Simulation summary

Q: What does r²SCAN+D3(BJ)-ATM give for orthorhombic MoNb5 (space group Cmmm, #65)?
A: The cell volume per atom is 17.4 Å^3/atom.

Task: estimate the LDA result for tetragonal ordered Ge0.25Si0.75 (space group P-4m2, #115) (at 1.5 GPa).
Answer: cell volume per atom 20.1 Å^3/atom

Q: What does PBEsol give for tetragonal ZnNiCoGe (space group I-4m2, #119)?
A: The minimum optical phonon frequency ω_min at the Γ point (imaginary modes negative) is 113.5 cm^-1.

Q: What does optB86b-vdW give for tetragonal Cu4La4O4SSe3 (space group P4mm, #99)?
A: The calculated minimum direct band gap is 1.538 eV.

Task: estimate the HSE06 result for rhombohedral KBrF6 (space group R-3m, #166).
Answer: E_f -1.44 eV atom⁻¹

Q: What does PET-OMAD-S (machine-learned potential) give for Li3Sb (space group Fm-3m)?
A: The cell volume per atom is 17.0 Å^3/atom.
Experiment gives it a volume of 17.64 Å³/atom (diffraction).

Q: What does r2SCAN give for monoclinic WYN3 (space group Pm, #6)?
A: The E_f is -1.18 eV atom⁻¹.

Task: estimate the HSE06 result for cubic Gd3MgO (space group Pm-3m, #221) (remark: not the ground state).
Answer: calculated electronic band gap 0.00 eV